First-principles data

1. CoMoN2 (P63mc): GGA-PBEsol mean density of states in a window of roughly ±0.2 eV centred on EF 0.623 states/eV per atom, spin polarisation near the Fermi level -40.67 %, G_Hill 121.5 GPa, VRH Young's modulus 321.1 GPa, elastic stiffness c11 489.1 GPa, elastic stiffness c12 180.3 GPa
2. BaCa2SeO6 (R-3), (0001) biaxial strain, ε = +1%: HSE volume 14.4 Å³/atom
3. RuO2 (P42/mnm), (110) biaxial strain, ε = +1%: GGA-PBEsol total EPC strength λ 0.794, mean free path of electrons at room temperature 4.384 nm
4. GeSiC (Imm2), +3% uniaxial strain along [100]: WC mean density of states in a window of roughly ±0.2 eV centred on EF 0.062 states/eV per atom
5. CsCl-type RuSi (Pm-3m), +2.25% shear strain between [110] and [001]: HSE lowest Γ-point phonon frequency excluding acoustic modes (imaginary reported as negative) 200.8 1/cm
6. WRu3Cu2 (P4/mmm): r²SCAN E_f 0.31 eV per atom
7. LiAg2NbSeS3 (Cm): optB88-vdW harmonic mean of the directional hole effective masses 0.858 m_0, LiAg2NbSe4–LiAg2NbS4 mixing energy (P-42m endmembers as reference) -2.388 meV atom⁻¹
8. NiBi2 (C2/m), at 1.5 GPa: WC volume 22.7 Å³/atom
9. KAuO2 (C2/m): HLE17 computed energy band gap 1.68 eV
10. Cd2VO4 (C2/m): MACE-MPA-0 (machine-learned potential) B0 108 GPa
11. GaAl3N4 (P-4m2), +1% biaxial strain in the (100) plane: HSE computed direct band gap 4.521 eV; vs measured: Al0.75Ga0.25N (alloy, wurtzite, P63mc): band gap = 5.25 eV (film, 300 K, deep-UV photoluminescence)
12. Li2PtSn (F-43m): vdW-DF2 volume 17.4 Å³/atom